First-principles data

HfOS (P213), (001) surface, 8.4 Å film
functional: HSE06@PBE
ionization energy: 5.78 eV

MgBe3O4(0 1 0) surface (Cm), film 7.1 angstroms in thickness
functional: PBE
ionization energy: 5.79 eV

GaAlP2(11-20) surface (P3m1), film 5.8 angstroms in thickness
functional: LDA
ionization energy: 5.89 eV

CdZnO2, film, in (11-20) orientation,, approximately 8 Å thick, indexed in the ordered unit cell, with Hg on the outermost Cd sites
functional: PBEsol
ionization energy: 6.13 eV

CdI2-type hafnium disulfide, isolated sheet, layer count 1
functional: optB88-vdW
ionization energy: 6.78 eV

CdI2-type tin diselenide, isolated sheet, 2-layer stack
functional: r2SCAN+rVV10
ionization energy: 6.27 eV

alpha-molybdenum trioxide, isolated sheet, layer count 1
functional: PBE
ionization energy: 8.45 eV
experiment: MoO3 (Pnma): ionisation energy = 9.5 eV

Na3HF2(0 0 1) surface (C2/m), film 12.7 angstroms in thickness
functional: PBE
ionization energy: 4.65 eV

gallium antimonide-I(1 1 0) surface, film 13.2 angstroms in thickness
functional: TPSS
ionization energy: 4.48 eV
experiment: ionisation energy = 4.91 eV ((110) face)

Sn2SeS3 (P-3m1), isolated sheet, layer count 1
functional: PBE+D3(BJ)
ionization energy: 6.46 eV

Y4SeSTe4(1 0 0) surface (Imm2), film 6.7 angstroms in thickness
functional: LDA
ionization energy: 3.89 eV

Sn3Se2S4, sheet
functional: PBE
ionization energy: 6.51 eV

monoclinic hafnium oxide(0 0 1) surface (P21/c), film 5.2 angstroms in thickness
functional: optB88-vdW
ionization energy: 7.44 eV

In2PAs(1 0 0) surface (Pmn21), film 8.6 angstroms in thickness
functional: r2SCAN+D3(BJ)
ionization energy: 5.31 eV

Sr2MgH6, film, in (10-10) orientation,, approximately 9 Å thick, indexed in the ordered unit cell, with I on the outermost H sites
functional: PBE
ionization energy: 5.12 eV

Sc2F3Br3, isolated sheet
functional: WC
remark: doubtful
ionization energy: 6.22 eV

CaCd2P2(11-20) surface (P-3m1), film 6.5 angstroms in thickness
functional: PBE0@PBE
ionization energy: 5.18 eV

SiP (C2/m), sheet, 1 layer
functional: LDA
ionization energy: 5.96 eV

1T-tin disulfide, isolated sheet, 2-layer stack
functional: LDA
ionization energy: 6.89 eV
experiment: SnS2 (P-3m1): ionisation energy = 6.44 eV (single crystal, 300 K, slight surface contamination, possible band bending, XPS)

Cd2SSe(0 1 0) surface (Pmc21), film 7.3 angstroms in thickness
functional: PBEsol
ionization energy: 5.67 eV

chalcopyrite ZnGeP2 (I-42d), (110) surface, 3.8 Å film
functional: PBEsol
ionization energy: 5.71 eV

WMo3S8 (Pm), isolated sheet, 2-layer stack
functional: r2SCAN
remark: doubtful
ionization energy: 5.48 eV

Pb2Si3C5 (C2), (100) surface, 15.0 Å film
functional: LDA
ionization energy: 4.36 eV

AlN (F-43m), (110) surface, 15.6 Å film
functional: r2SCAN
ionization energy: 5.82 eV
experiment: AlN (P63mc): ionisation energy = 9.5 eV (air-exposed epitaxial film, unchanged after sputter and anneal, synchrotron ARUPS)